ordered Zn0.5Cd0.5P2 in Pc was studied in DFT-PBEsol, where its static dielectric constant equals 11.5.

Within DFT-r2SCAN, Ba3NP in P63/mmc is found to have a theoretical smallest direct gap of 1.124 eV.

Within DFT-r2SCAN, InPt2Sc in Cmcm is found to have a phonon-limited resistivity at 300 K of 20.8 μΩ cm.

AlNiRuTa in F-43m was studied in DFT-r2SCAN (remark: without LO-TO splitting), where its highest zone-center phonon frequency equals 299 cm-1.

Ta2BaO6 in P-31m was studied in MS2, where its theoretical band gap equals 4.58 eV. In experiments on Ta2BaO6 (orthorhombic), the band gap is 4.1 eV.

Within rVV10, PtZrSSe3 in P3m1 (remark: without LO-TO splitting) is found to have a highest zone-center phonon frequency of 293 cm-1.

InZn3Sr in I4mm was studied in SevenNet-l3i5 (machine-learned potential) (remark: without LO-TO splitting), where its highest zone-center phonon frequency equals 151 cm-1.

Within DFT-r2SCAN, RuPSe in P21/c (+0.75% biaxial strain in the (001) plane) is found to have an energy relative to the unstrained cell of 2.286 meV/atom and a mean in-plane stress, positive in tension of 2.930 GPa.

AgSbS in Pnma was studied in DFT-r2SCAN, where its lattice constant a equals 12.46 Å, its lattice constant b equals 4.233 Å, its lattice constant c equals 6.167 Å, its density equals 5.346 g/cm³ and its mean distance to the nearest neighbour equals 2.473 Å.

antiperovskite InSc3N was studied in DFT-r2SCAN, where its volume equals 17.7 Å³/atom. Experimentally, it has a volume of 17.60 Å³/atom (diffraction).

Within DFT-HSE06, AlGaSrS4 in P4/nbm (on the lattice of BaGaAlS4) is found to have a theoretical band gap of 3.91 eV.

Within vdW-DF2, Mo2CSi in Imm2 is found to have a formation energy of 0.27 eV/atom.

ScBaO2F in P4/mmm was studied in DFT-r2SCAN, where its volume equals 14.4 Å³/atom.

Within PET-MAD-S 1.6 (machine-learned potential), PtRbH2 in Cmcm is found to have a bulk modulus of 23 GPa.

MoSiC2 in R3m was studied in DFT-PBEsol, where its volume equals 11.5 Å³/atom.

BaMgRh2N2 in P4/mmm was studied in HSE12s, where its volume equals 18.1 Å³/atom.